{"formula": "SiGe", "sg": "P-3m1", "xc": "PBE0@PBE", "theoretical lowest direct bandgap [eV]": 1.565}
{"formula": "Al3GaAs3Sb", "sg": "R3m", "xc": "GW (G0W0@PBEsol)", "theoretical lowest direct bandgap [eV]": 1.145}
{"formula": "Ga2AlYN4", "sg": "I-4", "case": "-0.8% uniaxial strain along [001]", "xc": "HSE06@PBE", "theoretical lowest direct bandgap [eV]": 3.708}
{"formula": "Mg2SrN2", "sg": "P-3m1", "xc": "PBE0@PBE", "theoretical lowest direct bandgap [eV]": 3.416}
{"formula": "Zr3Si3N8", "sg": "P-6", "case": "on the lattice of Ge3Si3N8", "xc": "HSE06@PBE", "theoretical lowest direct bandgap [eV]": 2.114}
{"formula": "SrO2", "sg": "I4/mmm", "xc": "HSE06", "theoretical lowest direct bandgap [eV]": 4.668}
{"formula": "AlGaScY2N5", "sg": "Cm", "xc": "B3LYP", "theoretical lowest direct bandgap [eV]": 3.026}
{"formula": "Ga2CS", "sg": "P3m1", "case": "+3% biaxial strain in the (0001) plane, other dimensions held", "xc": "HSE06@PBE", "theoretical lowest direct bandgap [eV]": 1.599}
{"formula": "SnGe3Si12", "sg": "Cm", "case": "+0.8% biaxial strain in the (100) plane", "xc": "GFN1-xTB (tight binding)", "theoretical lowest direct bandgap [eV]": 0.402}
{"formula": "Cd2SeTe", "sg": "P3m1", "xc": "HSE06@PBE", "theoretical lowest direct bandgap [eV]": 0.827}
{"formula": "MoWS4", "sg": "P-6m2", "case": "-2% biaxial strain in the (0001) plane", "xc": "PBE", "theoretical lowest direct bandgap [eV]": 1.796, "experiment": "unstrained Mo0.5W0.5S2 (alloy, P63/mmc): smallest direct gap = 1.86 eV (300 K, A exciton transition energy, exciton binding not added)"}
{"formula": "Mo4SeTe7", "sg": "P3m1", "xc": "HSE06@PBE", "theoretical lowest direct bandgap [eV]": 1.109}
{"formula": "SnZrPb2O6", "sg": "Amm2", "case": "-3% biaxial strain in the (100) plane, other dimensions held", "xc": "LDA", "theoretical lowest direct bandgap [eV]": 2.807}
{"formula": "SnGeSi2O8", "sg": "Cmm2", "case": "-3% biaxial strain in the (001) plane", "xc": "LDA", "theoretical lowest direct bandgap [eV]": 2.829}
{"formula": "ZnSiO3", "sg": "Ibam", "case": "+2% biaxial strain in the (100) plane, other dimensions held", "xc": "PBE0@PBE", "theoretical lowest direct bandgap [eV]": 6.164}
{"formula": "TaAlSr2O6", "sg": "P4/mmm", "xc": "HSE06", "theoretical lowest direct bandgap [eV]": 2.970}
{"formula": "Zn2SSe", "sg": "P3m1", "case": "+1.5% biaxial strain in the (0001) plane", "xc": "r²SCAN", "theoretical lowest direct bandgap [eV]": 2.064}
{"formula": "Mo2SeTe3", "sg": "P3m1", "case": "+2% uniaxial strain along [11-20]", "xc": "LDA", "theoretical lowest direct bandgap [eV]": 0.790}
{"formula": "cubic BaCl2", "sg": "Fm-3m", "xc": "PBEsol", "theoretical lowest direct bandgap [eV]": 5.555}
{"formula": "tetragonal HfO2", "case": "-0.8% biaxial strain in the (001) plane", "xc": "r²SCAN", "theoretical lowest direct bandgap [eV]": 4.962, "experiment": "unstrained HfO2 (monoclinic, P21/c): smallest direct gap = 5.61 eV (powder, 300 K, diffuse reflectance)"}
{"formula": "W4S7Te", "sg": "P3m1", "xc": "LDA", "theoretical lowest direct bandgap [eV]": 1.048}
{"formula": "wurtzite MgO", "case": "+1.5% shear strain between [11-20] and [1-100]", "xc": "GW (G0W0@PBEsol)", "theoretical lowest direct bandgap [eV]": 5.693, "experiment": "unstrained MgO (magnesia, Fm-3m): band gap = 7.8 eV"}
{"formula": "Zr2Hf3S10", "sg": "C2/m", "xc": "PBE", "theoretical lowest direct bandgap [eV]": 0.970}
{"formula": "HfSeO", "case": "free-standing 2D crystal, +0.5% biaxial strain in its plane", "xc": "HSE06@PBE", "theoretical lowest direct bandgap [eV]": 2.737}